DFT results

PBE0 run on triclinic Al2Ga3InAs2Sb4 (P1), P1 configuration, 50% heteroatomic pairs finished: calculated band gap = 1.58 eV
HSE12 run on hexagonal MgSiB4 (P6/mmm) finished: calculated band gap = 0.00 eV
HSE06+D3(BJ) run on triclinic C18H12F4 (P-1) finished: calculated band gap = 2.29 eV
HSE06 run on trigonal Sn2InAuNi8 (P3m1) finished: calculated band gap = 0.00 eV
HSE06 run on Ti2ZrSe5Te (P3m1) finished: calculated band gap = 0.00 eV
LDA run on tetragonal ReVZr2Ge2 (P-4m2) finished: calculated band gap = 0.00 eV
HSE06 run on Mo4Te5S3 (Cm) finished: calculated band gap = 1.07 eV
r2SCAN run on rhombohedral Ta6C3N (R3) finished: calculated band gap = 0.00 eV
optB86b-vdW+U+SOC run on tetragonal UNCl (P4/nmm), under uniaxial strain of +1% in the [001] direction finished: calculated band gap = 1.19 eV
LDA run on rhombohedral COS (R3m), at 6 gigapascals finished: calculated band gap = 3.51 eV
HSE06 run on chalcopyrite AlCuS2, (110) in-plane biaxial strain of +2%, no out-of-plane cell relaxation finished: calculated band gap = 2.99 eV; vs expt.: unstrained AlCuS2 (I-42d): band gap = 3.5 eV (optical absorption and thermoreflectance)
PBEsol run on trigonal PbSi5CGe5 (P3m1) finished: calculated band gap = 0.00 eV
r2SCAN+SOC run on orthorhombic SnAuSr2 (Amm2) finished: calculated band gap = 0.00 eV
LC-ωPBE run on triclinic C9H7N3OSe (P-1) finished: calculated band gap = 8.64 eV
vdW-DF-C09 run on In2ScPd3 (P4/mmm) finished: calculated band gap = 0.00 eV
HISS run on PtTi (P4/mmm) finished: calculated band gap = 0.00 eV
r2SCAN run on orthorhombic Ni3CoSi4 (Pmc2_1), -4.5% isotropic strain within the (001) plane finished: calculated band gap = 0.00 eV
HSE06 run on tetragonal CuK3S2 (I4_1/amd) finished: calculated band gap = 3.33 eV
TPSS run on tetragonal ordered Ba0.5Sr0.5TiO3 (P4/mmm) finished: calculated band gap = 1.90 eV; vs expt.: Ba0.5Sr0.5TiO3 (alloy, Pm-3m): optical gap = 3.96 eV (film)
GW (G0W0 from PBE) run on delafossite CuYO2 (R-3m) finished: calculated band gap = 3.81 eV; vs expt.: CuYO2 (phase not stated): optical gap = 3.5 eV
r2SCAN run on In2O3 (C2/m), at 10 GPa finished: calculated band gap = 1.50 eV; vs expt.: In2O3 (Ia-3) at ambient pressure: band gap = 2.6 eV
HSE06 run on tetragonal Au4W (I4/m) finished: calculated band gap = 0.00 eV
HSE06 run on ZrNb3Ru (R3m) finished: calculated band gap = 0.00 eV
HSE06 run on Sn2SiGe2 (R3m) (remark: doubtful) finished: calculated band gap = 0.32 eV
B3PW91 run on orthorhombic In2NaAgTe4 (Fmm2) finished: calculated band gap = 1.41 eV
HSE06 run on orthorhombic Al3B4P5As2 (Imm2) finished: calculated band gap = 0.58 eV
HSE06 run on orthorhombic Ni2WSi3 (Pmc2_1) finished: calculated band gap = 0.00 eV
HSE03 run on tetragonal Al4TlRh5 (P4/mmm), applied [100]–[001] shear of +1.2% finished: calculated band gap = 0.00 eV
CAM-B3LYP run on monoclinic ordered Rb1.5K0.5ZnPb (Pm) finished: calculated band gap = 2.49 eV
HSE06 run on B2 BaS, at 1.5 gigapascals finished: calculated band gap = 2.42 eV; vs expt.: BaS (rock salt, Fm-3m) at ambient pressure: band gap = 3.8 eV (indirect)
r2SCAN run on tetragonal MnGdSi (P4/nmm), +1% isotropic strain within the (100) plane finished: calculated band gap = 0.00 eV
HISS run on monoclinic Ni8PtFeMn2 (Cm), (100) in-plane biaxial strain of +1.6%, no out-of-plane cell relaxation finished: calculated band gap = 0.00 eV